crystal & symmetry & system & functional & remark & top zone-centre optical mode [cm-1] & measured \\
\hline
rhombohedral lithium hydride & #160 & -3% biaxial strain in the (0001) plane & r²SCAN+D4 & without LO-TO splitting & 1217 & unstrained LiH (Fm-3m): highest zone-centre phonon 592 cm⁻¹ (zone-centre TO phonon) \\
hexagonal Ca2 Cu1 In1 P2 & #187 & - & HSE06 & without LO-TO splitting & 341 & - \\